With r2SCAN, we obtain for GeSi3O8 (space group P3221) a formation energy of -2.70 eV/atom.
Experimentally, Ca2SiO4 (β (larnite), P21/c) has a formation enthalpy of -2255 kJ/mol (298.15 K). Calculations on Ca2SiO4 (space group Cm) with r2SCAN yield a formation energy of -3.20 eV/atom.
With r2SCAN, we obtain for RhSi₃ (space group C2/c, monoclinic) a density of 5.44 g/cm³, a cohesive energy of 5.09 eV/atom and a states at Fermi level of 0.327 per eV per atom.
Calculations on TbTiVN₄ (space group P2₁2₁2₁, orthorhombic) with r2SCAN (remark: 4f moments left out) yield a magnetic moment of 0.00 μB/atom.
Calculations on CuMnSbO₄F₂ (space group Pna2₁, orthorhombic) with r2SCAN+U yield a formation energy of -1.80 eV/atom.
With r2SCAN, we obtain for the (111) surface plane of HfTi₄N (space group C2/c, monoclinic) a work function of 3.76 eV.
As measured, V2O5 (Pmmn) has a smallest direct gap of 2.3 eV (powder, diffuse reflectance). Calculations on V₂O₅ (space group C2/m, monoclinic) with HSE06 yield a calculated least direct gap of 3.97 eV.
Calculations on Zr₄C₃N (space group R3̄m, rhombohedral) with r2SCAN yield a density of 6.70 g/cm³, an energy above competing phases of 7 meV/atom, a cohesive energy of 7.58 eV/atom and a states at Fermi level of 0.14 per eV per atom.
Calculations on Fe2Nb4O13 (space group C2/m) with r2SCAN yield a density of 4.56 g/cm³, an energy above competing phases of 40 meV/atom and a cohesive energy of 6.32 eV/atom.
Calculations on Ca₅NiPd₂N₂ (space group P4/mmm, tetragonal) with r2SCAN (remark: the magnetic order is undecided) yield a magnetic moment of 0.00 μB/atom.
Calculations on Hf₇Si (space group C2/m, monoclinic) with r2SCAN yield a formation energy of -0.24 eV/atom.
With r2SCAN, we obtain for Mn₃FeGe₃ (space group Pm, monoclinic) a volume of 14.1 Å³/atom.
With r2SCAN+U, we obtain for Fe₈Ti₃O₁₆ (space group I4̄2d, tetragonal) a density of 4.56 g/cm³ and an energy above competing phases of 118 meV/atom.
Calculations on V₃Fe₄Ga (space group Im3̄m, cubic) with r2SCAN yield a shear modulus of 74 GPa and a Young's modulus of 186 GPa.
Calculations on Pd₅Se₈ (space group F4̄3m, cubic) with r2SCAN+DMFT at 600 K with a fixed double counting, paramagnetic yield a paramagnet's gap by DMFT of 0.0 eV, a mass enhancement by DMFT of 1.04, an electronic heat capacity coefficient γ by DMFT, per formula unit of 9.4 mJ/(mol K²), a largest instantaneous local moment along one axis by DMFT of 0.99 μB and a paramagnet's largest lasting local moment along one axis by DMFT of 0.04 μB.
Calculations on MgAlPO (space group Pna2₁, orthorhombic) with r2SCAN+rVV10 yield a density of 2.60 g/cm³, an energy above competing phases of 109 meV/atom and a cohesive energy of 4.76 eV/atom.